AuWTa₂ (#129)
functional: DFT-PBEsol
shear modulus: 76 GPa
Young's modulus: 206 GPa

InScO₃ (#161)
functional: DFT-r2SCAN
density: 5.64 g/cm³
energy above competing phases: 48 meV/atom
cohesive energy: 5.80 eV/atom

barium aluminum tantalate (Ba₂AlTaO₆) (#225), (110) facet
functional: DFT-r2SCAN
ionization potential: 6.0 eV

tricalcium tungstate (Ca₃WO₆) (#14)
functional: DFT-r2SCAN
density: 5.18 g/cm³
energy above competing phases: 9 meV/atom
cohesive energy: 6.18 eV/atom

Al₂MnO₅ (#9)
functional: DFT-r2SCAN
net moment: 0.4 μB per atom

hexagonal GeSb4Te7 (P-3m1)
functional: DFT-HSE06
calculated band gap: 0.6 eV
observed: GeSb4Te7 (amorphous): optical gap 0.5 eV (film, optical transmission)

Ti7In2B12 (Immm)
functional: DFT-PBEsol
net moment: 0.0 μB per atom

LiBiSe2 (C2/c)
functional: r²SCAN+rVV10
volume: 24 Å³ per atom

ThCr2Si2-type LaCo2P2 (I4/mmm)
functional: DFT-r2SCAN
energy of formation: -1.0 eV per atom

ZnCs₄Se₄ (#11)
functional: r²SCAN+rVV10
density: 4.26 g/cm³
energy above competing phases: 78 meV/atom
cohesive energy: 2.88 eV/atom

ordered Ge₀.₇₅Si₀.₂₅O₂ (#14)
functional: DFT-HSE06
calculated least direct gap: 4.44 eV

Ta₁₉Hf₆C₂₁N₆ (#162)
functional: DFT-r2SCAN
volume: 12 Å³ per atom

Zn₆Ho₂Si₃ (#189)
functional: DFT-r2SCAN
bulk modulus: 97 GPa

Ba₈Hf₆O₂₁ (#1)
functional: DFT-HSE06
calculated band gap with spin-orbit coupling: 4.81 eV

Ge3Ir2Te3 (R-3)
functional: r²SCAN+rVV10
density: 9.04 g/cm³
cohesive energy: 4.72 eV/atom

SnCaF₆ (#14)
functional: DFT-r2SCAN
electrons' distance to the next band at their edge: 0.80 eV
holes' least distance to the next band, among the states near their edge: 0.00 eV
hole mass in the lightest direction: 27.36 mₑ
distance from the holes' edge to the other spin's: 0.00 eV
holes' distance to the next band at their edge: 0.01 eV

Hf3Sn5O16 (C2), interstitial H
functional: the study of a defect in DD-RSH-CAM (with r²SCAN+rVV10's lattice and size correction)
interstitial hydrogen's donor level below the conduction-band bottom, by DD-RSH-CAM: 0.15 eV
defect's acceptor level by DD-RSH-CAM, above the valence-band top: 5.92 eV
defect's deepest level by DD-RSH-CAM, from the nearer band edge: 0.15 eV
formation energy of interstitial H⁺ at the valence-band top, from H2 gas, by DD-RSH-CAM: -3.53 eV

sodium lanthanum titanate (NaLaTi₂O₆) (#12)
functional: DFT-r2SCAN
electronic permittivity by r2SCAN: 5.67

In₄O₁₁N₂ (#13)
functional: rev-vdW-DF2
volume: 13 Å³ per atom

β-mercury(II) sulfide (#216)
functional: r²SCAN+rVV10
elongation of the equilibrium shape: 1
flatness of the equilibrium shape: 1
share of the equilibrium shape on its main form of face: 43 %
mean surface energy of the equilibrium shape: 0.34 J/m²
formation energy of a 5 nm particle: -0.132 eV per atom
sphericity of the equilibrium shape: 0.96

K3Na3LiAl3Ge2O12 (P1), (011) surface
functional: DFT-r2SCAN
surface energy: 1.0 J/m²

chalcopyrite zinc tin diarsenide
functional: DFT-HSE06
calculated band gap: 0.7 eV
observed: band gap 0.75 eV

Bi₇As₉O₂₄ (#1)
functional: DFT-r2SCAN
shear modulus: 21 GPa
Young's modulus: 50 GPa

cesium hexaiodotitanate (Cs₂TiI₆) (#225), H interstitial (Hᵢ)
functional: the study of a defect (r²SCAN, against HSE06's band edges)
defect's formation energy in mid-gap, under the growth that favours it: 1.33 eV